Task: estimate the DFT (r2SCAN) result for Y3Zn2Al3 (space group Cmcm).
Answer: lattice constant a 4.423 Å, lattice constant b 10.59 Å and lattice constant c 14.72 Å

Task: estimate the DFT (PBEsol) result for NbCo2Sn (space group Pmma).
Answer: lattice constant a 8.707 Å, lattice constant b 5.826 Å and lattice constant c 4.441 Å

Q: What does DFT (PBEsol) give for the point defect Au_V in spinel Mg2VO4 (1 in 4)?
A: The lattice constant a is 8.459 Å, the mean distance from the doped site to its 4 nearest neighbours is 2.150 Å and the change in volume per atom is 4.801 %.

Q: What does DFT (r2SCAN) give for the point defect C_N (6-fold site) in Ca3Ta3WN8 (space group R-3m) (1 in 16)?
A: The lattice constant a is 6.222 Å, the lattice constant c is 16.89 Å, the mean distance from the doped site to its 6 nearest neighbours is 2.290 Å and the change in volume per atom is 0.882 %.

Q: What does DFT (r2SCAN) give for Ca2Pd9Bi (space group P4/mmm)?
A: The lattice constant a is 4.094 Å and the lattice constant c is 12.26 Å.

Task: estimate the DFT (r2SCAN) result for the point defect Nb_Cu in rhombohedral perovskite LaCuO3 (1 in 8).
Answer: lattice constant a 5.545 Å, lattice constant c 13.32 Å, mean distance from the doped site to its 6 nearest neighbours 1.964 Å and change in volume per atom 3.296 %

Q: What does DFT (r2SCAN) give for the point defect In_Ga (next to 1 As and 3 P) in Ga3P2As (space group P63mc) (1 in 24)?
A: The lattice constant a is 3.906 Å, the lattice constant c is 19.33 Å, the mean distance from the doped site to its 4 nearest neighbours is 2.524 Å and the change in volume per atom is 1.045 %.

Q: What does hybrid DFT (HSE06) give for B3 aluminum phosphide?
A: The lattice constant a is 5.476 Å.
In the lab, it shows a = 5.467 Å.

Q: What does DFT (r2SCAN) give for the point defect Hf_W in WCoPt2 (space group I4/mmm) (1 in 9)?
A: The lattice constant a is 3.817 Å, the lattice constant c is 7.862 Å, the mean distance from the doped site to its 12 nearest neighbours is 2.795 Å and the change in volume per atom is 0.870 %.

Q: What does DFT (r2SCAN) give for the point defect Ga_Ge in Zr3CuAl3Ge2 (space group P-62m) (1 in 6)?
A: The lattice constant a is 6.801 Å, the lattice constant c is 3.832 Å, the mean distance from the doped site to its 9 nearest neighbours is 2.768 Å and the change in volume per atom is 0.138 %.

Task: estimate the r2SCAN+rVV10 result for the point defect Cl_Te (site 2 of 7) in W4STe7 (space group Cm) (1 in 14).
Answer: lattice constant a 28.90 Å, lattice constant b 3.460 Å, lattice constant c 6.025 Å, mean distance from the doped site to its 3 nearest neighbours 2.519 Å and change in volume per atom -1.055 %

Task: estimate the DFT (r2SCAN) result for Cd2Zn3O5 (space group R-3m).
Answer: lattice constant a 3.129 Å and lattice constant c 38.85 Å

Task: estimate the DFT (r2SCAN) result for the point defect As_Sb (next to 3 Ga and 1 In) in InGa3PSb3 (space group Amm2) (1 in 12).
Answer: lattice constant a 4.281 Å, lattice constant b 8.526 Å, lattice constant c 12.09 Å, mean distance from the doped site to its 4 nearest neighbours 2.534 Å and change in volume per atom -1.424 %

Q: What does r2SCAN+rVV10 give for SiBi4Te7 (space group P-3m1)?
A: The lattice constant a is 4.333 Å and the lattice constant c is 24.45 Å.

Q: What does hybrid DFT (HSE06) give for YBiO4 (space group C2/c)?
A: The lattice constant a is 7.224 Å, the lattice constant b is 11.12 Å, the lattice constant c is 5.214 Å, the density is 7.665 g/cm³, the mean distance to the nearest neighbour is 2.065 Å and the β of the conventional cell is 131.5 °.

Task: estimate the DFT (r2SCAN) result for TaNb3Co8 (space group P3m1).
Answer: lattice constant a 4.788 Å and lattice constant c 7.885 Å